DFT results

DFT-PBE run on Ti2AlC MAX phase (P63/mmc), (11-20) surface, 7.7 Å film finished: average nearest-neighbor distance = 2.224 angstrom, slab thickness between the outermost nuclei = 6.021 angstrom, closest atom–atom distance = 2.005 angstrom
DFT-PBEsol run on wurtzite AlN (P63mc), (11-20) surface, 9.3 Å film finished: surface formation energy = 2.41 J/m^2
DFT-PBEsol run on barium aluminum tantalate (Fm-3m), V_Ba[0], 40-atom supercell, referenced to the pure elements (remark: doubtful) finished: energy of formation = 8.93 eV
PET-MAD-S 1.6 (machine-learned potential) run on Al4P2S3 (P-6m2), (11-20) surface, 7.5-Å-thick slab finished: surface formation energy = 0.96 J/m^2
DFT-r2SCAN run on ZrReSi (P31m), V_Re[0], supercell of 27 atoms finished: N(E) within ~0.4 eV of E_F = 0.349 states/eV per atom
PET-MAD-S 1.6+D3(BJ) (machine-learned potential) run on indium(II) sulfide (P-6m2) finished: heat of formation = -0.76 eV/atom [observed: InS (Pnnm): formation enthalpy -33 kcal/mol, or -0.716 eV/atom (298 K)]
DFT-PBE run on InB3P2Sb2 (R3m) finished: calculated occupied-unoccupied gap = 0.000 eV
DFT-PBEsol run on SnGe (P3m1) finished: N(E) within ~0.2 eV of E_F = 0.132 states/eV per atom
DFT-r2SCAN run on MgSnSb2 (R3m), Bi_Sn, 1 in every 7 substituted (remark: doubtful) finished: N(E) within ~0.4 eV of E_F = 0.202 states/eV per atom
DFT-PBE run on hafnium zirconate (I4_1/a) finished: calculated band-gap energy = 4.38 eV
DFT-PBE run on titanium(II) oxide (Pm-3m) finished: lattice parameter a = 4.082 angstrom
DFT-PBEsol run on Na6ZnSe4 (P6_3mc) finished: lattice parameter a = 9.277 angstrom, lattice constant c = 7.094 angstrom [observed: a = 9.311 Å (300 K, powder XRD)]
PET-OMat-S+D3(BJ) (machine-learned potential) run on AlInGa4Se3S3 (Cm) finished: heat of formation = -0.64 eV/atom
WC run on wurtzite ZnO (P63mc), (10-10) surface, 11.4 Å film finished: ionization potential = 5.76 eV [observed: ionisation energy 7.82 eV ((10-10) face)]
DFT-PBE run on AlBAs2 (P-4m2), neutral B vacancy, 32-atom cell finished: avg. 1NN radial relaxation around the defect (+ outward, − inward) = 0.021 angstrom, displacement d_max of the most displaced host atom = 0.155 angstrom
DFT-PBE run on HfSSe (P3m1), 2D sheet, 1 ML finished: electron effective mass m* = 0.36 m0
DFT-PBEsol run on TaWSi4 (C2/m), (1 0 0) surface, 16.0-Å-thick slab finished: average nearest-neighbor distance = 2.589 angstrom, slab thickness between the outermost nuclei = 14.39 angstrom, closest atom–atom distance = 2.537 angstrom
DFT-PBEsol run on Ba3SrMo4O16 (P1), N substituting for O (site 16 of 16), 1 in 32 finished: M_tot per cell = 1 μB, maximum site-projected spin moment = 0.489 μB
DFT-PBE run on CuPt-ordered InAlP2 (R3m), neutral In vacancy, 28-atom cell (remark: doubtful: the moment doesn't fit the electron count, so bands are partly filled on this k-mesh) finished: M_tot per cell = 1.195 μB, maximum site-projected spin moment = 0.322 μB
DFT-PBE run on Ti2SiGe (P2/m), V_Ti[0], supercell of 24 atoms finished: avg. 1NN radial relaxation around the defect (+ outward, − inward) = -0.034 angstrom, displacement d_max of the most displaced host atom = 0.110 angstrom
DFT-PBEsol run on HfZrC2 (R-3m) finished: lattice parameter a = 3.280 angstrom, lattice constant c = 16.07 angstrom, volumetric mass density = 9.776 g cm⁻³, average nearest-neighbor distance = 2.313 angstrom, closest atom–atom distance = 2.308 angstrom
MACE-MPA-0 (machine-learned potential) run on TaTi3Si4 (Pmmm), V_Si[0] (site 2 of 2), 32-atom supercell, referenced to the pure elements finished: energy of formation = 1.86 eV
DFT-PBEsol run on Mo2S3Te (P3m1), S_Mo[0] (next to 3 S and 3 Te), 24-atom supercell, referenced to the pure elements (remark: doubtful: it includes the strain energy of another functional's geometry) finished: energy of formation = 4.07 eV
HSE06@PBE run on CsRbSnBr6 (F-43m) finished: calculated direct gap E_g,dir = 2.400 eV